We ran r2SCAN+rVV10 on Cs2KMg3P3 (P4/nmm) and found that its magnetic moment is 0.00 μB per atom.
When ordered MnGe0.5Si0.5 (No. 4) is calculated with r²SCAN, the magnetic moment is 1.06 μB per atom. Measurements on MnGe0.5Si0.5 (alloy, B20 cubic chiral, P213) find a saturation moment per atom of 0.5 μB (high-field magnetization).
When Sc2SnO4 (No. 29) is calculated with r2SCAN+rVV10, the magnetic moment is 0.00 μB per atom.
We ran r²SCAN on Sr3AuPO2 (P4mm) and found that its magnetic moment is 0.00 μB per atom.
When Ru2SiO7 (P2221) is calculated with r2SCAN+rVV10, the magnetic moment is 0.00 μB per atom.
We ran r2SCAN+rVV10 on LaAuS (No. 142) and found that its magnetic moment is 0.00 μB per atom.
When ScAlP2 (No. 141) is calculated with r2SCAN+rVV10, the magnetic moment is 0.00 μB per atom.
When AgNOF4 (No. 130) is calculated with r²SCAN, the magnetic moment is 0.00 μB per atom.
When AgAlTe2 (I-42d) is calculated with r2SCAN+rVV10, the magnetic moment is 0.00 μB per atom.
When MnPtGa (No. 216) is calculated with r²SCAN, the magnetic moment is 0.00 μB per atom. Measurements on it find a saturation moment per atom of 1.06 μB (C1_b half-Heusler).
When In2Ge2Te5 (No. 6) is calculated with r2SCAN+rVV10, the magnetic moment is 0.00 μB per atom.
When Sr2CaAlWN5 (No. 2) is calculated with r²SCAN, the magnetic moment is 0.00 μB per atom.
We ran r2SCAN+rVV10 on Te2S (No. 26) and found that its magnetic moment is 0.00 μB per atom.
When Sr2Cu3Co2N3 (No. 38) is calculated with r²SCAN (remark: the magnetic order is undecided), the magnetic moment is 0.21 μB per atom.
When V3Re4Mn (No. 229) is calculated with r²SCAN, the magnetic moment is 0.29 μB per atom.
We ran r²SCAN on SrNi4Si (No. 62) and found that its magnetic moment is 0.00 μB per atom.
We ran r²SCAN on LuAl3O6 (P63/m) and found that its magnetic moment is 0.00 μB per atom.
We ran r²SCAN on Y2PdAs2 (No. 194) and found that its magnetic moment is 0.00 μB per atom.
When AgAl3O5 (No. 8) is calculated with r²SCAN, the magnetic moment is 0.00 μB per atom.
When Ni3GaAs3 (No. 8) is calculated with r2SCAN+rVV10, the magnetic moment is 0.00 μB per atom.
We ran r2SCAN+rVV10 on Sn4As2Se (No. 2) and found that its magnetic moment is 0.00 μB per atom.
We ran r2SCAN+rVV10 on MgSiTeO5 (No. 63) and found that its magnetic moment is 0.00 μB per atom.
When Ba2NiAlN3 (Cmcm) is calculated with r²SCAN, the magnetic moment is 0.00 μB per atom.
When Fe5N (No. 10) is calculated with r²SCAN, the magnetic moment is 2.26 μB per atom.
When Fe3Rh4In (No. 139) is calculated with r²SCAN, the magnetic moment is 1.68 μB per atom.
When LiMg7Fe8Ge8 (No. 99) is calculated with r²SCAN, the magnetic moment is 0.83 μB per atom.
We ran r2SCAN+rVV10 on Zr6CO8Se2 (P-3m1) and found that its magnetic moment is 0.00 μB per atom.
We ran r2SCAN+U on SrLa2MnO6 (C2) and found that its magnetic moment is 0.00 μB per atom.
When TiV4W3 (No. 115) is calculated with r²SCAN, the magnetic moment is 0.32 μB per atom.
When AlSi6 (No. 166) is calculated with r²SCAN, the magnetic moment is 0.00 μB per atom.
We ran r2SCAN+rVV10 on YRuGaSb3 (No. 64) and found that its magnetic moment is 0.00 μB per atom.
We ran HSE on Mg3MnScN4 (No. 8) and found that its magnetic moment is 0.00 μB per atom.